Computed values

GGA-PBEsol run on AgCu₃O₂ [No. 64], +2% uniaxial deformation along [100], cell otherwise fixed finished: energy relative to the unstrained structure = 1.527 meV atom⁻¹, uniaxial stress (tension positive) = 2.047 GPa
GGA-PBE run on PdSe [No. 84], uniaxial strain ε = +1% along [100] finished: density of electronic states g(E) within roughly 0.4 eV on either side of the Fermi level = 0.216 states/eV per atom
GGA-PBE run on PbTi₂SnS₆ [No. 123] (remark: doubtful) finished: density of electronic states g(E) within roughly 0.2 eV on either side of the Fermi level = 0.251 states/eV per atom
GGA-PBE run on hexagonal delafossite CuScO₂ finished: bulk modulus = 136 GPa
rigid-ion Morse (force field) run on ordered Mg₁.₅Zn₀.₅SnO₄ [No. 166], +1.6% uniaxial deformation along [0001], cell otherwise fixed finished: energy relative to the unstrained structure = 2.487 meV atom⁻¹, uniaxial stress (tension positive) = 4.288 GPa
PET-OMAD-S (machine-learned potential) run on Cd₃SeTe₂ [No. 139] finished: volume per atom = 26 Å³/atom
r2SCAN+rVV10 run on InAlN2 [P3m1], -0.75% biaxial strain in the (0001) plane finished: volume per atom = 13 Å³/atom
revPBE run on orthorhombic CaTiO₃, biaxial ε∥ = +2%, (001) plane finished: computed minimum direct band gap = 2.243 eV [experiment: unstrained CaTiO3 (orthorhombic perovskite, Pnma): smallest direct gap = 3.5 eV (Gamma-Gamma, approximate)]
PBEsol+D3(BJ)+SOC run on AgCuAl [Imm2] (remark: doubtful: the k-mesh, or the interpolation on it, may be too coarse) finished: density of electronic states g(E) within roughly 0.2 eV on either side of the Fermi level = 0.221 states/eV per atom, average vF = 10.92 10⁵ m/s
GGA-PBEsol run on w-BN [P63mc], +3% uniaxial strain along [11-20], other dimensions held finished: computed minimum direct band gap = 7.785 eV [experiment: BN (hexagonal (h-BN), P63/mmc): smallest direct gap = 6.45 eV (film, doped, 300 K, photocurrent excitation spectroscopy)]
DFT-LDA run on cubic CdS [No. 216], P = 3 GPa finished: computed minimum direct band gap = 0.856 eV [experiment: CdS (β, zincblende, F-43m) at ambient pressure: band gap = 2.5 eV]
GFN1-xTB (tight binding) run on Ti₂VCN₂ [No. 164], uniaxial strain ε = -0.8% along [0001] finished: volume per atom = 9 Å³/atom